Computed values

When rhombohedral dibismuth tritelluride in R-3m (uniaxial strain ε = -3.6% along [1-100]) is calculated with vdW-DF-C09, the mean atomic volume is 34.1 Å^3/atom. As measured, unstrained Bi2Te3 (R-3m) has a volume of 33.95 Å³/atom (diffraction).
We ran r²SCAN+D3(BJ) on Ti2Rh2AsP in P-4m2 and found that its mean atomic volume is 15.9 Å^3/atom.